First-principles data

Within PBEsol, Ni₅Hf in Cmmm, No. 65 is found to have a volume of 12 Å³/atom.
YRhC2 in Amm2 (-1% uniaxial strain along [010]) was studied in LDA, where its DOS near EF (about ±0.2 eV) equals 0.194 states/eV per atom.
V₃NbCN₃ in P3m1, No. 156 was studied in r²SCAN, where its volume equals 9 Å³/atom.
Within LDA, Rb2Ca2SbBi in P4mm (+1.5% uniaxial strain along [100]) is found to have a strain energy of 0.837 meV per atom and a σ (uniaxial, tension positive) of 0.500 GPa.
Pt₄VTa₃ in I4/mmm, No. 139 was studied in r²SCAN, where its ΔHf equals -0.7 eV atom⁻¹.
Within GFN1-xTB (tight binding), Al₃P₂As in C222, No. 21 (remark: without LO-TO splitting) is found to have a highest phonon wavenumber at q = 0 (without LO–TO splitting) of 405 1/cm.
Within HSE06, TaBa₂ScO₆ in Amm2, No. 38 (same cell size and shape as ScPb₂TaO₆) is found to have a theoretical band-gap energy of 2.9 eV. Experimentally, unstrained TaBa2ScO6 (Fm-3m) has a band gap of 4.66 eV (powder, diffuse reflectance).
Al₃CuCo₂ in Cmmm, No. 65 was studied in HSE12s, where its DOS near EF (about ±0.2 eV) equals 0.335 states/eV per atom.
Within SevenNet-0 (machine-learned potential), AuCuBa₂O₄ in P4/mmm, No. 123 is found to have a C44 of 15.09 GPa, a Poisson's ratio νH in the Hill approximation of 0.322, a longitudinal wave speed cL in a polycrystal of 3.878 km s⁻¹, a transverse elastic wave velocity in the polycrystal of 1.989 km s⁻¹ and a Debye temperature from elastic wave velocities of 253.4 K.
WVP₂ in Imm2, No. 44 was studied in LDA+SOC, where its DOS near EF (about ±0.2 eV) equals 0.527 states/eV per atom and its avg. Fermi velocity vF equals 3.729 10⁵ m/s.
TaZrSeTe₃ in P3m1, No. 156 (+1% biaxial strain parallel to (0001), zero out-of-plane strain) was studied in HISS+SOC, where its DOS near EF (about ±0.2 eV) equals 0.398 states/eV per atom.
Ru₇Nb in Cmm2, No. 35 was studied in r²SCAN+SOC, where its theoretical band-gap energy equals 0.0 eV.
HgCs₂SiSe₄ in I-42m, No. 121 was studied in r²SCAN+SOC, where its ΔHf equals -0.9 eV atom⁻¹.
Ga₄V₂Zr in I4/mmm, No. 139 was studied in r²SCAN+SOC, where its theoretical band-gap energy equals 0.0 eV.
MnK₂Cl₄Br₂ in I4/mmm, No. 139 (+1.2% isotropic strain within the (001) plane) was studied in LDA, where its theoretical band-gap energy equals 0.7 eV.
Ba2CoGe in Cm was studied in PBEsol, where its volume equals 33 Å³/atom.